Calculated properties

Calculations on titanium nickelide (space group P4/nmm) (+3% biaxial strain in the (001) plane) with DFT (PBEsol) yield a DOS at E_F of 1.393 states/eV per atom, an average Fermi velocity of 2.008 10⁵ m/s, an energy relative to the unstrained structure of 16.52 meV atom⁻¹ and a mean in-plane stress σ_∥ (positive = tensile) of 6.387 GPa.

With DFT (LDA), we obtain for γ-nickel a DOS at E_F of 1.731 states/eV per atom, an average Fermi velocity of 2.843 10⁵ m/s, a spin polarization around the Fermi energy of -80.56 % and a largest local spin magnetic moment μ_spin of 0.634 μ_B. Measurements on it find an ordered moment of 0.62 μB (for Ni, neutron scattering).

Calculations on bismuth vanadium tetraoxide (space group P-4m2) (at 5 GPa) with rev-vdW-DF2 yield a DOS at E_F of 0.438 states/eV per atom.

Calculations on Sn2CGe (space group R3m) with DFT (PBE) yield a DOS at E_F of 0.172 states/eV per atom.